Computed values

We ran DFT (PBE) on monoclinic Mo2Nb2SSe5 [Pm, No. 6] ((001) plane strained biaxially by +1.6%) and found that its volume is 20 Å³ per atom.

When orthorhombic C2Ni3Ta6V3 [Imm2, No. 44] is calculated with DFT (PBE), the volume is 14 Å³ per atom.

We ran PBE+U on monoclinic Ag4O8V3Zn [C2/m, No. 12] and found that its volume is 13 Å³ per atom.

When tetragonal ordered Ta0.5Nb0.5 [P4/nmm, No. 129] (P4/nmm site ordering, fraction of unlike pairs = 25%) is calculated with PET-OMat-S (machine-learned potential), the volume is 18 Å³ per atom.

Measurements on CoSe (P63/mmc) find a volume of 15.12 Å³/atom (diffraction). When CoSe [P63/mmc] is calculated with DFT (LDA), the volume is 14 Å³ per atom.

As measured, V2O5 (Pmmn) has a volume of 12.65 Å³/atom (diffraction). When V2O5 [I4/mmm] is calculated with DFT (LDA), the volume is 15 Å³ per atom.

When tetragonal ordered Hg0.5Zn0.5F2 [I4_1/amd, No. 141] is calculated with SevenNet-0 (machine-learned potential), the volume is 13 Å³ per atom.

We ran DFT (PBEsol) on trigonal Ag2AlCo [P3m1, No. 156] (under 2.5 GPa) and found that its volume is 14 Å³ per atom.

When cubic CdF3Rb [Pm-3m, No. 221] is calculated with rSCAN, the volume is 17 Å³ per atom.

We ran PBE+D3(BJ) on trigonal Mo2SSe7W2 [P3m1, No. 156] and found that its volume is 19 Å³ per atom.

When BaCu2S2 (Pnma) is measured, the volume is 19.51 Å³/atom (diffraction). When tetragonal BaCu2S2 [I4/mmm, No. 139] is calculated with DFT (PBEsol), the volume is 18 Å³ per atom.

When rhombohedral BBrN2Sr2 [R-3m, No. 166] ((0001) plane strained biaxially by -3%) is calculated with PET-OMat-S (machine-learned potential), the volume is 21 Å³ per atom.

We ran PET-OMAD-S (machine-learned potential) on β-Ge3N4 [P63/m] (+2.25% uniaxial strain along [1-100]) and found that its volume is 12 Å³ per atom.

When orthorhombic GeO2Zn [Cmc2_1, No. 36] is calculated with DFT (PBE), the volume is 12 Å³ per atom.

We ran GFN1-xTB (tight binding) on rhombohedral SSeW [R3m, No. 160] and found that its volume is 18 Å³ per atom.

When cubic GaInLiPt [F-43m, No. 216] is calculated with PET-OMAD-S (machine-learned potential), the volume is 16 Å³ per atom.